Calculated properties

According to HSE06, Cu3InPd2 (space group P4/mmm, #123) (on the lattice of Pd2AgCu3) has a theoretical energy band gap of 0.00 eV. At the PBEsol level, H2Rb2S (space group C2/c, #15) shows a θ_D from elastic constants of 189.6 K. According to PBEsol, zinc metatitanate (space group P-1, #2) (-1% biaxial strain in the (001) plane) has an E(ε) − E(0) of 1.071 meV per atom and a mean in-plane normal stress in the tension-positive convention of -1.218 GPa. According to SevenNet-0 (machine-learned potential), Na2O6SiTe (space group R3, #146) has a formation energy per atom of -1.84 eV atom⁻¹. At the r2SCAN level, BC3Fe4Y4 (space group I4mm, #107) shows a density of states within about 0.4 eV of the Fermi energy of 0.838 states/eV per atom, an ω_max(Γ) of the simulation cell of 595.2 cm-1 and an energy of mixing ΔE_mix (reference states: YFeB and YFeC, both in space group P4/nmm) of 15.23 meV per atom. According to PBEsol, Ag2BLi6 (space group Fm-3m, #225) (on the lattice of Pd6Ag2B) has a theoretical energy band gap of 0.00 eV. At the r2SCAN level, Bi4O7 (space group P-1, #2) (+1% biaxial strain in the (001) plane) shows a mean atomic volume of 15.8 Å^3/atom. In the lab, unstrained Bi4O7 (P-1) shows a volume of 15.47 Å³/atom (diffraction). According to PBEsol, CdS2Se2Zn3 (space group R3m, #160) (remark: without LO-TO splitting) has a highest phonon wavenumber at q = 0 (without LO–TO splitting) of 319 cm-1. At the r2SCAN level, BiO3Sc (space group Cc, #9) (+3% biaxial strain in the (001) plane) shows an E(ε) − E(0) of 12.14 meV per atom and a mean in-plane normal stress in the tension-positive convention of 4.552 GPa. At the MACE-MPA-0 (machine-learned potential) level, RuB2 (space group Pmmn) (+1% biaxial strain in the (100) plane) shows a lowest zone-centre optic mode frequency (negative when imaginary) of 140.1 cm-1. According to HSE06, AuZn2Ge (space group P63/mmc) has a mean atomic volume of 17.8 Å^3/atom. At the r2SCAN level, B3Ca5FO9 (space group Cm, #8) (+1.5% uniaxial strain along [010], other dimensions held) (remark: without LO-TO splitting) shows a highest phonon wavenumber at q = 0 (without LO–TO splitting) of 1331 cm-1.